Within LAK, Mg8Ir2MnCu in P422 (remark: not the ground state; doubtful: it includes the strain energy of another functional's geometry) is found to have a formation energy per atom of -0.23 eV atom⁻¹.

Within DFT-PBEsol, ZnPb₅MgTe₇ in R3m is found to have an atomic volume of 39.8 A^3/atom.

NaLiAu2Pb2Te4 in P2 was studied in DFT (r2SCAN) (remark: without LO-TO splitting), where its top zone-centre optical mode equals 206 cm⁻¹.

Within hybrid DFT (HSE06), Ni₃V in Fmmm is found to have a calculated Eg of 0.00 eV.

massicot (plumbous oxide) (+0.5% (100) biaxial strain) was studied in LDA (VWN), where its calculated Eg equals 2.01 eV. Measurements on unstrained PbO (β-PbO massicot, orthorhombic, Pbcm) find a band gap of 2.7 eV.

Within DFT-PBEsol, ZnPt₃ in I4/mmm is found to have an atomic volume of 14.6 A^3/atom. Experimentally, ZnPt3 (Pm-3m) has a volume of 14.75 Å³/atom (diffraction).

Within DFT (r2SCAN), LaK₂RbBr₆ in R3 (-0.5% (0001) biaxial strain) is found to have an εzz (z normal to the (0001) plane) of 0.733 %.

Within PET-OMat-S (machine-learned potential), L12 GaFe₃ (+1.5% shear, axes [001] and [110]) is found to have a strain energy per atom of 0.938 meV atom⁻¹ and a shear stress τ of 1.641 GPa.

Sn₂InNi₃ in P6/mmm (-3% (0001) biaxial strain) was studied in hybrid DFT (HSE06), where its atomic volume equals 16.2 A^3/atom.

Within DFT (r2SCAN), MgCdInBi in Pmmm is found to have a lowest Γ-point phonon frequency excluding acoustic modes (imaginary reported as negative) of -44.51 cm⁻¹.

Within hybrid DFT (HSE06), indium gallium zinc oxide in R3m ([112̄0] axis strained uniaxially by -3%) is found to have a calculated Eg of 2.98 eV. Measurements on unstrained InGaZnO4 (R-3m) find a band gap of 3.5 eV (single crystal).

Within DFT (r2SCAN), CoIrW₂ in Pmmm is found to have an atomic volume of 14.0 A^3/atom.